{"formula": "ε-GaTe", "sg": "P-6m2", "xc": "HSE06@PBE", "computed direct band gap [eV]": 1.062, "measured": "GaTe (P63/mmc): smallest direct gap 1.45 eV (film, optical transmission)"}